Simulation summary

Calculations on GeHgS (P3m1) with LDA (remark: doubtful: it relaxed to a cell whose proportions differ from the given one's by over 8%) yield an atomic volume of 20.0 Å3/atom.
Experimentally, Mg2O4Si (forsterite, Pnma) at ambient pressure has a band gap of 8.7 eV (300 K, normal-incidence specular reflectance). With PBE0, we obtain for Mg₂O₄Si (Cmc2₁) (at 15 GPa) a calculated band gap of 8.34 eV.
With HSE06+BSE, we obtain for YScO3 (Imma) (at 15 GPa) a n_BSE(589 nm) of 2.163.
With PBEsol, we obtain for the tungsten zirconium oxide WZrO₄ (Imm2) an atomic volume of 19.8 Å3/atom.
With LDA, we obtain for the calcium lead fluoride CaPbF₆ (R3̄) (remark: doubtful: it relaxed to a cell whose proportions differ from the given one's by over 8%) a harmonic mean of the directional hole effective masses of 4.062 m0.
When unstrained VNi3 (I4/mmm) is measured, the volume is 11.14 Å³/atom (diffraction). With BLYP, we obtain for D022 VNi3 (I4/mmm) (-0.8% uniaxial strain along [001]) an atomic volume of 11.7 Å3/atom.
Calculations on VGa (Cmmm) with PET-OMAD-S (machine-learned potential) yield a softest optical mode frequency at q = 0 (negative if unstable) of 187.6 cm-1.
With r2SCAN, we obtain for ZrTiNi4Si4 (Cmmm) a crystal density of 6.124 g/cm3, a mean NN distance of 2.364 Å, a lattice parameter a of 5.209 Å, a cell length b of 9.731 Å, a unit-cell parameter c of 5.202 Å and a mean separation ⟨d⟩ between zirconium and its 16 closest neighbors of 2.949 Å.
Calculations on the scandium nickel phosphide ScNi₆P₄ (P6̄m2) with r²SCAN-L yield a DOS near E_F (about ±0.4 eV) of 0.541 states/eV per atom.
Calculations on AgC2N3 (Cmcm) with evGW0@r²SCAN yield a calculated direct gap E_g,dir of 5.117 eV.
Calculations on Ag4Br2I3Cl3 (Cm) with HISS (remark: doubtful: it includes the strain energy of another functional's geometry) yield an Ag₂BrCl₃–Ag₂BrI₃ mixing energy (Pm endmembers as reference) of -15.19 meV atom⁻¹.
With r²SCAN+rVV10, we obtain for GaGeSbSe₄ (R3m) a softest optical mode frequency at q = 0 (negative if unstable) of 29.19 cm-1.